Simulation summary

## Al5 As5 Ga1 Sb1 (P3m1)
DFT-r2SCAN results
remark: without LO-TO splitting
highest zone-center phonon frequency: 388 cm-1

## Ca1 Cd2 Se4 Zn1 (R3m)
DFT-PBEsol results
remark: doubtful
mean electronic relative permittivity: 6.775
long-wavelength refractive index (mean over directions): 2.603

## BaAg2HfSe4 (I222)
PET-OMat-S+D3(BJ) (machine-learned potential) results
bulk modulus: 36 GPa

## As1 Ca1 H1 (P2_1/m)
DFT-r2SCAN results
hole mass (harmonic mean over directions): 0.279 m_e

## Cd2SeTe (R3m), +1% uniaxial strain along [0001]
CHGNet 0.3.0+D3(BJ) (machine-learned potential) results
volume: 31.5 Å³/atom

## Ba2 Cu2 S1 Se1 Te1 (Cm)
DFT-HSE06 results
theoretical band gap: 1.84 eV

## Co1 P1 Pd1 (P4/nmm)
DFT (LDA) results
volume: 11.9 Å³/atom

## Co (R-3m)
DFT-PBEsol results
volume: 10.4 Å³/atom
experiment: Co (Fm-3m): volume = 11.13 Å³/atom (diffraction)

## In2Si2O7 (C2/m)
optB86b-vdW results
volume: 12.2 Å³/atom
experiment: volume = 11.89 Å³/atom (300 K, diffraction)

## Hf2 Pt1 Se8 Sn1 (P2/m), -2.4% uniaxial strain along [100]
r²SCAN+D3(BJ) results
lowest optical phonon at the zone centre (negative if imaginary): -61.93 cm⁻¹

## NiSc (Cmcm)
DFT-HSE06 results
formation energy: -0.49 eV/atom
experiment: NiSc (Pm-3m): formation enthalpy = -89.4 kJ/mol (powder, direct synthesis calorimetry)

## O3 Sn1 Sr1 (Imma), +6.75% shear strain between [001] and [100]
DFT-HSE06 results
theoretical band gap: 3.53 eV
experiment: unstrained O3 Sn1 Sr1 (orthorhombic perovskite, Pnma): band gap = 4.27 eV (indirect)

## Ag1 C2 Na1 (P4/mmm)
PBE0 results
remark: without LO-TO splitting
highest zone-center phonon frequency: 2059 cm-1
experiment: highest zone-centre phonon = 1965 cm⁻¹ (powder, Raman)

## Al1 N2 Ru1 Ti4 (P-6m2)
DFT-r2SCAN results
lattice constant a: 2.954 Å
lattice constant c: 13.34 Å
density: 5.724 g/cm³
mean distance to the nearest neighbour: 2.243 Å

## Hg1 Pb3 Se3 Te1 (R3m)
GFN1-xTB (tight binding) results
elastic constant C44: 17.45 GPa
Poisson's ratio (Hill average): 0.295
longitudinal speed of sound in a polycrystal: 2.530 km/s
transverse speed of sound in a polycrystal: 1.364 km/s
elastic Debye temperature: 147.0 K

## In2Te5 (C2/m), +0.75% uniaxial strain along [010]
HSE06+D3(BJ) results
lowest optical phonon at the zone centre (negative if imaginary): 17.82 cm⁻¹

## Ag3Sb11 (Cm)
HSEsol results
theoretical band gap: 0.87 eV

## Ge2 S1 Sn1 Te2 (P3m1)
DFT-PBEsol results
mean electron effective mass: 0.17 m_e

## TiCu2Sn (P4/mmm)
DFT-r2SCAN results
density of states within about 0.2 eV of the Fermi level: 0.683 states/eV per atom
mean Fermi velocity: 3.490 10⁵ m/s
Drude plasma energy (mean over directions): 4.242 eV
Drude plasma energy (in the basal plane): 4.160 eV
Drude plasma energy (along c): 4.400 eV
resistivity times mean free path, ρλ (mean over directions): 10.95 10⁻¹⁶ Ω m²

## Br6 Cs1 V1 (C2/m)
N12 results
volume: 38.1 Å³/atom

## Cu5 Sn2 (P4/mmm)
DFT-PBEsol results
formation energy: 0.09 eV/atom

## ordered Cd0.5Zn0.5S0.625Se0.375 (P3m1), on the lattice of Mg4Zn4S5Se3
DFT-r2SCAN results
theoretical band gap: 1.23 eV

## Ga1 N1 Sc2 Zr1 (P4/mmm)
WC results
volume: 16.5 Å³/atom

## Ba2 Mg1 P2 (Cmc2_1)
r²SCAN+D4 results
volume: 30.4 Å³/atom